Calculated properties

formula & space group & system & functional & remark & result & measured \\
\hline
low-density amorphous InGaZnO4 (5.53 g/cm³) & - & O atom (neighbours Ga at 1.94 Å (which has 4 O), Zn at 2.04 Å (4 O), In at 2.26 Å (4 O), In at 2.32 Å (6 O); 2.91 Å from the defect) at an O vacancy holding one H (charge +1; as H on metal; the missing O was bonded to 2 In and 1 Zn; nearest metals In at 1.9 Å, In at 2.0 Å, In at 3.2 Å, Zn at 3.4 Å and In at 3.4 Å) & r2SCAN ΔSCF & not checked against measurements; a learned potential made the glass; includes a lasting rearrangement of the glass; without the cell's charged background, about 0.2 eV higher per unit of positive charge & core-level O 1s binding-energy shift (relative to its element's mean in the defect-free film) -0.24 eV & - \\
HfO2/SiO2 on Si(001) (model 2) & - & Si dangling bond (backed by three Si) (charge +1; 1.1 Å into the Si from the Si/SiO2 interface at the channel's upper face; nearest its centre are Si at 0.0 Å, Si at 2.3 Å and Si at 2.3 Å) in a stack & PBEsol on HSE06 geometries & atoms' shifts narrowly missed their lab check; one small model of the interface & initial-state Si 2p binding-energy shift caused by the defect (one atom 3.5 Å from the defect's centre) 0.21 eV; initial-state Si 2p binding-energy shift caused by the defect (one atom 3.6 Å from the defect's centre) 0.22 eV; initial-state Si 2p binding-energy shift caused by the defect (one atom 3.7 Å from the defect's centre) 0.17 eV; initial-state Si 2p binding-energy shift caused by the defect (one atom 3.8 Å from the defect's centre) 0.18 eV; initial-state Si 2p binding-energy shift caused by the defect (one atom 3.9 Å from the defect's centre) 0.20 eV; initial-state Si 2p binding-energy shift caused by the defect (one atom 4.1 Å from the defect's centre) 0.26 eV & - \\
isolated neutral Y–Xe diatomic system & - & lowest-lying state found, measured from the free-atom dissociation limit & scalar-relativistic CCSD(T) & not checked against measurements; less sure, as one determinant describes the pair poorly & interaction energy (2 Å apart) 9.708 eV & - \\
hydroxylated monoclinic HfO2(-111), with 2.3 terminal OH and 2.3 bridging OH per nm² & - & surface O atom (bonded to 3 Hf, and to Si of the adsorbate; 1.2 Å below the adsorbate-free surface's top heavy atom) beside intact adsorbed Si2H6, coverage 0.76 per nm² & r2SCAN on r2SCAN+rVV10 geometries & - & Bader charge of O (ground state) -1.51 e; Bader charge of O (with the core hole, counting its charge) -0.92 e & - \\
gas-phase reaction VO(OMe)3 → VO(OMe)2 + OMe & - & - & a collision-limit estimate on ωB97M-V//PBE0-D3(BJ) & not checked against measurements; unsure, as CCSD(T) disagrees & log10 of an upper bound on the high-pressure rate constant in s⁻¹ (200 °C) -16.9; log10 of an upper bound on the high-pressure rate constant in s⁻¹ (300 °C) -10.6; log10 of an upper bound on the high-pressure rate constant in s⁻¹ (400 °C) -6.1 & - \\
gas-phase reaction ZnHF → ZnF + H & - & - & r2SCAN-D4//PBE0-D3(BJ) & - & bond dissociation enthalpy at 298 K 335.6 kJ/mol & - \\
the reaction Al(N(CH3)2)(Me-amd)* → Al(N(CH3)2)* + Me-amd* on Al/Ni-terminated NiAl(110) & - & Me-amd: N,N'-dimethylacetamidinate & rev-vdW-DF2 & this method missed its lab check; the saddle has no imaginary mode on a rigid slab; DFT didn't follow the whole path & activation barrier from the adsorbed reactant 1.01 eV & - \\
bare, unpassivated (100) TiN & - & C atom (bonded to 3 H and C; one of 3 alike) of intact adsorbed NEt3, adsorbed at an areal density of 0.86/nm² & RPBE ΔSCF on r2SCAN+rVV10 geometries & not checked against measurements; the hole is probably overscreened in this small cell & core-level C 1s binding-energy shift (relative to C bonded to 3 H and C in gaseous NEt3, after adding the adsorbate-free surface's work function) -1.48 eV & - \\
freestanding Hf0.5Zr0.5O2 membrane with (111) faces and 2 cation layers, derived from the polar oIII polymorph (Pca2_1) & - & both faces modified, each with 4 × (2 F replacing one O) per 45 Å² cell, Hf and Zr occupying alternate planes, polar along c & one-shot HSE06 on r2SCAN+rVV10 orbitals and geometries & not checked against measurements; it may have no barrier to the lower form; only metastable & change in ionisation energy from the bare film (from the bulk band edge, mean of both faces) 2.71 eV & - \\
bare W(110) as against amorphous SiO2 with 4.1 × 10¹⁴ OH/cm² & - & initial uptake of (cyclopentadienyl)tris(dimethylamido)hafnium after the inhibitor 2,2,6,6-tetramethyl-3,5-heptanedione (enol) (100 Pa; a full layer wherever it stays), gas-phase precursor at a pressure of 10 Pa & transition-state theory on rev-vdW-DF2//r2SCAN+rVV10 (no better than guessing on published processes) & this method missed its lab check on sticking probabilities; first steps on ideal surfaces, not a film's selectivity; one patch of a glass that a learned potential made; the slab has a lower form; this approach missed its lab check on selectivity; uptake on SiO2 may be too low; uptake on W(110) is rough & log10 of the uptake rate on W(110) over that on SiO2 (150 °C) -15.5; log10 of the uptake rate on W(110) over that on SiO2 (250 °C) -14.7; log10 of the uptake rate on W(110) over that on SiO2 (350 °C) -14.0 & - \\
RhSi & Pnma, no. 62 & freestanding [010]-oriented nanowire, 0.47 nm in diameter,, 4 atoms/cell, cell formula Rh2Si2 & r2SCAN meta-GGA & - & mean change in bond length on relaxing from the ideal cut -5.7 %; largest distance between nuclei across the wire 3.3 Å & - \\
the reaction CHCHCCH* → C2H2* + CHC* on Mo(110) & - & - & optB88-vdW//rev-vdW-DF2 & the same calculation in rev-vdW-DF2 missed its lab check & activation barrier from the adsorbed reactant 0.46 eV & - \\
amorphous Al2O3 with 7.2×10¹⁴ OH/cm² & - & reaction BCl3 → BCl2* + Cl*, 1.11 nm² periodic slab model & optB88-vdW//r2SCAN+rVV10 & r2SCAN+rVV10 missed its lab check on barriers; includes a surface proton's move; one patch of a glass that a learned potential made; other bonds change too; the slab has a lower form & activation barrier (from the adsorbed state) 0.41 eV & - \\
aqueous conversion of [Ni(C2H3O2)(H2O)5]⁺ (octahedral, triplet, ligand bound by 1 carboxyl O) to [Ni(C2H3O2)(H2O)4]⁺ (octahedral, triplet, ligand bound by 2 carboxyl O) & - & balanced by liquid water; ligand, in any protonation state: acetate & r2SCAN-D4/SMD//B3LYP-D4 with no outer waters & not checked against measurements & standard Gibbs energy change at 25 °C 6.5 kJ/mol & - \\
CH3CHOH* dissociation to CH3COH* + H* at the (111) surface of rhodium & - & - & rev-vdW-DF2 & not checked against measurements & reaction energy (each species adsorbed separately) -0.32 eV & - \\
β-SiB3 & - & - & rev-vdW-DF2 & - & shortest B-B distance 1.718 Å; shortest B-Si distance 1.975 Å; shortest Si-Si distance 2.343 Å & - \\
clean Cu(111) & - & tetrakis(dimethylamido)zirconium adsorbed on a full inhibitor layer of acetic acid (bound by AcOH → C2H3O2* + ½ H2; 6.7 per nm²), 1.48 nm² periodic slab model & optB88-vdW//r2SCAN+rVV10 & not checked against measurements & molecular adsorption energy (negative if bound) -0.78 eV & - \\
amorphous Si4O5N2 & - & reaction Si-N + HF → Si-F + H-N of one molecule with one Si-N bond, lowest found in a search over such bonds & r2SCAN+rVV10 & this method missed its lab check on reaction energies; a learned potential made the glass & reaction energy (from the free gas and the empty glass, negative if favourable) -2.89 eV & - \\
the aqueous oxidation of the Si-H bond of SiH(SiH3)2-H (a cluster model of silicon) by ClO⁻ & - & 3 further explicit waters, etchant at 1 mol/L, multistep oxidation & LC-ωPBE-D3(BJ)/SMD//B3LYP-D4 & this method missed its lab check & Gibbs energy barrier at 25 °C (largest rise from the reactants or any minimum reached first) 126.2 kJ/mol; log10 of the Eyring rate per bond in s⁻¹ (25 °C, 1 mol/L of etchant) -9.3 & - \\
reaction B2* → 2 B* on Si-terminated C54-TiSi2(111) & - & - & rev-vdW-DF2 & not checked against measurements; the surface itself rearranges & reaction energy (each species adsorbed separately) 0.24 eV & - \\
free-standing InSe monolayer with an N adatom & - & - & r2SCAN+rVV10 & the same atoms are lower as another defect; not checked against measurements & binding energy of the free neutral atom to the sheet (positive if bound) 1.12 eV & - \\
In3AlAs4 & P-43m, no. 215 & nickel dopant on an aluminum site, alloy with ordered site occupancies & r2SCAN+rVV10 & - & distance from the Ni atom to its nearest neighbour, As (charge 0) 2.35 Å; displacement of the Ni atom from the lattice site (charge 0) 0.01 Å; distance from the Ni atom to its nearest neighbour, As (charge -1) 2.34 Å; displacement of the Ni atom from the lattice site (charge -1) 0.14 Å & - \\
hexagonal ZnO (P63mc) with Sc substituting for 6.25% of the Zn atoms (2.6×10²¹ cm⁻³) & - & neutral dopants on a regular lattice, r2SCAN cell of the dopant-free crystal, SOC off & r2SCAN meta-GGA & not checked against measurements & dopant scattering potential for electrons (rms matrix element times cell volume, between states 0.60 Å⁻¹ apart and 1.05 eV from the band edge) 17 eV Å³ & - \\
layered hexagonal (held flat) Al0.67Sc0.33N with Gd on 4.17% of the cation sites & - & stress-free, one quasi-random Al30Sc16Gd2N48 cell & DFT-LDA & not checked against measurements & lattice constant a 3.435 Å; lattice constant c 4.290 Å & - \\
AuCu3-type YSn3 & Pm-3m & - & RPBE & - & lattice constant a 4.771 Å & a = 4.667 Å (experimental value quoted from Kawashima et al.) \\
clean W(110) & - & surface W atom (bonded to H and 10 W, and to S of the adsorbate; level with the adsorbate-free surface's top heavy atom) beside reacted BuSH (split into C4H9S (on W) and H (on W)), adsorbed at an areal density of 0.88/nm² & r2SCAN ΔSCF on r2SCAN+rVV10 geometries & its lab check passed, but had no case like this; other products may be lower & core-level W 4f7/2 binding energy (from the Fermi level, calibrated to one measured line) 31.27 eV; core-level W 4f7/2 binding-energy shift (relative to the substrate's own line) -0.12 eV; initial-state part of the W 4f7/2 shift (relative to the substrate's own line) 0.03 eV; final-state (screening) part of the W 4f7/2 shift (relative to the substrate's own line) -0.15 eV & - \\
Si-N bond scission by aqueous HCl in Si(NH2)2F-NHSiH3 (a model cluster for Si3N4) & - & 3 additional explicit water molecules, 1 M preassociated etchant, alternative associative pathway, not the lowest path found & ωB97M-V/C-PCM//B3LYP-D4 & this method missed its lab check; ωB97M-V's Si-N barriers are far below those from measured etch rates & Gibbs energy barrier at 25 °C (largest rise from the reactants or any minimum reached first) 113.9 kJ/mol & - \\
Ir & Fm-3m, no. 225 & freestanding 1.09 nm thick membrane with (110) surface orientation, made, thickness: 8 atomic layers, top-side adsorbate: ordered O at 9.5 atoms/nm², temperature: 300 K, transport direction: [001] & PBEsol on rescaled r2SCAN geometries & not checked against measurements & ballistic conductance per width 14.9 G₀/nm; ballistic conductance per cross-sectional area 1.06 ×10¹⁵ S/m²; ratio to the bulk's ballistic conductance per area 0.516; ratio to the bulk's conductivity (at the same constant relaxation time) 0.230 & - \\
the gas-phase ligand exchange CrO2Cl2 + Al(CH3)3 → CrO2(CH3)Cl + Al(CH3)2Cl & - & - & transition-state theory with Eckart tunneling on CCSD(T)//ωB97X-D3(BJ) & not checked against measurements; its basis overbinds saddles with such heavy atoms, so the barrier is probably too low & log10 of the rate constant in cm³ molecule⁻¹ s⁻¹ (100 °C, high-pressure limit) -16.4; log10 of the rate constant in cm³ molecule⁻¹ s⁻¹ (200 °C, high-pressure limit) -16.2; log10 of the rate constant in cm³ molecule⁻¹ s⁻¹ (300 °C, high-pressure limit) -16.0; log10 of the rate constant in cm³ molecule⁻¹ s⁻¹ (400 °C, high-pressure limit) -15.9 & - \\
isolated neutral Si–Mo diatomic system & - & lowest-lying state found, measured from the free-atom dissociation limit & scalar-relativistic ωB97M-V & not checked against measurements & interaction energy (0.5 Å apart) 1129.0 eV; interaction energy (0.6 Å apart) 638.0 eV; interaction energy (0.7 Å apart) 391.8 eV; interaction energy (0.8 Å apart) 251.6 eV; interaction energy (0.9 Å apart) 162.7 eV; interaction energy (1 Å apart) 104.2 eV & - \\
clean Pt(111) & - & reaction HfCl4 → HfCl3* + Cl* at a full inhibitor layer of butanethiol (bound by BuSH → C4H9S* + ½ H2; 5.4 per nm²), less one molecule per cell,, 1.67 nm² periodic slab model & rev-vdW-DF2//r2SCAN+rVV10 & not checked against measurements; the inhibitors move aside, over an unknown barrier & reaction energy (from the separated reactants to the adsorbed products) -0.60 eV & - \\
4H-SiC & P63mc & interstitial Pt, net spin 1 μB at charge -1 and 0 μB at charge -2 & DD-r2SCAN & - & mass-weighted displacement ΔQ between the charge states (-1/-2) 1.43 amu^½ Å; largest displacement of an atom between the charge states (-1/-2) 0.11 Å & - \\